First-principles data

PET-OMat-S (machine-learned potential) predicts that Hf3V5N8 [Pmm2, no. 25] has a formation energy of -1.27 eV per atom.
PET-MAD-S 1.6 (machine-learned potential) predicts that TiNbSi2 [Pmmm, no. 47] has an isotropic shear modulus μ (Hill approximation) of 57.39 GPa, a Young's modulus (Voigt–Reuss–Hill average) of 151.4 GPa, a Poisson's ratio νH in the Hill approximation of 0.319, a longitudinal acoustic velocity (polycrystalline average) of 6.325 km/s, a transverse sound velocity vt of the polycrystalline aggregate of 3.258 km/s and a Debye temperature from elastic constants of 439.2 K.
PBEsol gives α′-Ag3In [Pm-3m] (+1.5% biaxial strain in the (110) plane, other dimensions held) an average distance from each atom to its closest neighbor of 2.926 angstrom, a minimum first-shell distance around Ag of 2.926 angstrom and a maximum first-shell bond length around silver of 2.970 angstrom.
HSE06@PBE gives a nanosheet of GeO an electron affinity of 2.56 eV.
LDA gives MnBr2 [P-3m1, no. 164] (remark: not the ground state) a C44 of 7.66 GPa, a maximum spin magnetic moment on a single atom of 4.739 μB and a Poisson's ratio νH in the Hill approximation of 0.282. Experiment gives it an ordered moment of 5 μB (trigonal, for Mn, 1.35 K).
PET-MAD-S 1.6+D3(BJ) (machine-learned potential) gives CdZnS2 [P-4m2, no. 115] a formation energy of -0.94 eV per atom.
GFN1-xTB (tight binding) gives 3R-MoS2 (+2.25% (0001) biaxial strain) (remark: doubtful: it relaxed to a cell whose proportions differ from the given one's by over 8%; without LO-TO splitting) a highest phonon wavenumber at q = 0 (without LO–TO splitting) of 389 cm⁻¹. As measured, unstrained MoS2 (P63/mmc) has a highest zone-centre phonon of 470 cm⁻¹ (300 K, infrared reflectivity).
HSE06 gives ScAlN2 [P4/mmm, no. 123] ([100], [001] shear strain component = +1.5%) a computed bandgap of 1.80 eV.
LDA gives LaRu2Cd2B [P4/mmm, no. 123] a V/N of 17.6 Å3/atom.
PBE predicts that CdIn [P-6m2, no. 187] has a volumetric mass density of 7.341 g/cm^3, an average distance from each atom to its closest neighbor of 3.267 angstrom, a unit cell dimension a of 3.267 angstrom, a length of lattice vector c of 5.562 angstrom and a min. NN distance for In of 3.267 angstrom.
r²SCAN predicts that BiFeO3 [R3c, no. 161] (-1.5% (0001) biaxial strain) (remark: not the ground state) has a net magnetic moment μ of 0.91 μB/atom. Experiment gives BiFeO3 (perovskite) a saturation moment per atom of 0.01 μB (in a saturating field, 5 K, weak ferromagnetism of canted antiferromagnet, epitaxial film, SQUID magnetometry).
PET-OMat-S (machine-learned potential) gives PdNiP [P-62m, no. 189] a V/N of 12.7 Å3/atom.
PBEsol gives EuNb2O6 [P4/mmm, no. 123] ([001] axis strained uniaxially by -1%) an average strain perpendicular to the loading direction of 0.266 %.
PBE predicts that VWO5 [Pmm2, no. 25] (+3% (001) biaxial strain) has a unit cell dimension a of 3.957 angstrom, a b lattice parameter of 12.66 angstrom, a length of lattice vector c of 3.803 angstrom, a volumetric mass density of 5.486 g/cm^3, an average distance from each atom to its closest neighbor of 1.851 angstrom and a minimum first-shell distance around V of 1.647 angstrom.
MACE-MPA-0+D3(BJ) (machine-learned potential) predicts that CaMg2PBi [P3m1, no. 156] (+2.4% (11-20) biaxial strain) has a lowest optical phonon frequency at Γ (imaginary shown as negative) of 97.68 cm⁻¹.
PBEsol predicts that TaWMoAs3 [P3m1, no. 156] has a volumetric mass density of 11.65 g/cm^3, an average distance from each atom to its closest neighbor of 2.552 angstrom, a unit cell dimension a of 3.333 angstrom, a length of lattice vector c of 10.15 angstrom and an avg. NN distance at the As site (6 neighbors) of 2.563 angstrom.
PBE predicts that Ti2VCN2 [C2, no. 5] (Imm2-ordered) has a V/N of 9.5 Å3/atom.
PBE0 predicts that 3C-GaP has a computed bandgap of 2.96 eV. Experiment gives GaP (F-43m) a band gap of 2.24 eV (sphalerite, 298 K).
PBE gives Ca2ZnN2 [I4/mmm, no. 139] ([110] axis strained uniaxially by +2.4%) a unit cell dimension a of 3.629 angstrom, a length of lattice vector c of 12.54 angstrom, a volumetric mass density of 3.490 g/cm^3, an average distance from each atom to its closest neighbor of 2.056 angstrom, a minimum first-shell distance around Ca of 2.383 angstrom and a maximum first-shell bond length around calcium of 2.612 angstrom. As measured, unstrained Ca2ZnN2 (I4/mmm) has a = 3.583, c = 12.658 Å (powder X-ray diffraction).
r²SCAN gives CdZnSeS [Pmm2] (-3% biaxial strain in the (001) plane) a V/N of 23.4 Å3/atom.
r2SCAN+rVV10 gives AsS [C2/c, no. 15] a computed bandgap of 1.86 eV. In experiments on AsS (α-realgar, P21/c), the band gap is 2.4 eV.
PBE+D3(BJ) gives ZrSnTe4 [P3m1, no. 156] (+0.8% (0001) biaxial strain) a unit cell dimension a of 4.035 angstrom, a length of lattice vector c of 13.01 angstrom, a volumetric mass density of 6.522 g/cm^3, an average distance from each atom to its closest neighbor of 2.927 angstrom, a minimum first-shell distance around Te of 2.912 angstrom and a maximum first-shell bond length around tellurium of 2.949 angstrom.
PBE gives Ti2SiN4 [I-42d, no. 122] a me* of 0.95 m_e.
PBE predicts that TiZrO4 [I-4m2, no. 119] has a volumetric mass density of 4.278 g/cm^3, an average distance from each atom to its closest neighbor of 1.999 angstrom, a unit cell dimension a of 3.919 angstrom, a length of lattice vector c of 10.26 angstrom and an avg. NN distance at the Ti site (6 neighbors) of 1.993 angstrom. When TiZrO4 (orthorhombic, Pbcn) is measured, the density is 5.06 g/cm³.